DFT results

## orthorhombic NbMo3S8 (space group Pmm2, orthorhombic), Sb dopant on a S site (site 1 of 4), 1 in 16
PET-OMat-S (machine-learned potential) results
remark: doubtful: it includes the strain energy of another functional's geometry
energy of substitution: 2.03 eV

## zinc-blende GaP (space group F-43m), (110) surface, 5.8 Å film
DFT (r2SCAN) results
ionisation energy: 5.65 eV
experimental value: ionisation energy = 6.01 eV ((110) face)

## Au2In3Sn (space group R3m), (11-20) surface, 4.6 Å film
DFT (PBEsol) results
remark: doubtful
electronic density of states near the Fermi level (within about 0.2 eV): 0.492 states/eV per atom

## tetragonal SrTiO3
DFT-LDA results
direction-averaged optical dielectric constant: 6.387
polarization-averaged long-wavelength refractive index: 2.527
experimental value: SrTiO3 (Pm-3m): electronic permittivity = 6.1 (from refractive index squared), refractive index = 2.49